DFT results

Pt3CdSe4, sheet
functional: GFN1-xTB (tight binding)
remark: doubtful: the gap is so narrow that the bands may be crossed or inverted
theoretical lowest direct band-gap energy E_dir: 0.038 eV

Cs2Pb2Cl5Br (space group Cmmm), applied [010]–[100] shear of +3%
functional: PW91
theoretical lowest direct band-gap energy E_dir: 1.919 eV

Sn2SiGeS4Se4 (space group C2)
functional: SCAN
theoretical lowest direct band-gap energy E_dir: 2.194 eV

MgAgAs-type TiPtGe
functional: rSCAN
theoretical lowest direct band-gap energy E_dir: 1.948 eV

NaLiNb2O6 (space group R3), applied [0001]–[11-20] shear of +3%
functional: HSE06@PBE
theoretical lowest direct band-gap energy E_dir: 5.991 eV

Sc2In2Al3N7 (space group R3m), (0001) in-plane biaxial strain of -3%, no out-of-plane cell relaxation
functional: GGA-PBEsol
theoretical lowest direct band-gap energy E_dir: 1.273 eV

TiSiN2O (space group Cc), biaxially strained by -1.2% in the (001) plane
functional: HSE06+D3(BJ)
theoretical lowest direct band-gap energy E_dir: 3.897 eV

GaAlPAs (space group R3m), biaxially strained by +0.5% in the (11-20) plane
functional: HSE06@PBE
theoretical lowest direct band-gap energy E_dir: 2.044 eV

GaAlSb2 (space group P-4m2)
functional: HSE06@PBE
theoretical lowest direct band-gap energy E_dir: 0.928 eV

AlBN2 (space group P-3m1), at 1 GPa
functional: PBE0@PBE
theoretical lowest direct band-gap energy E_dir: 4.123 eV

HfGeO4 (space group R-3m)
functional: HSE
theoretical lowest direct band-gap energy E_dir: 3.469 eV

KCuZrS3 (space group Cmcm), biaxially strained by -1% in the (100) plane
functional: RPBE
theoretical lowest direct band-gap energy E_dir: 0.723 eV
experiment: KCuZrS3 (Cmcm): optical gap 1.4 eV (at an unstated temperature, by diffuse reflectance, on a powder)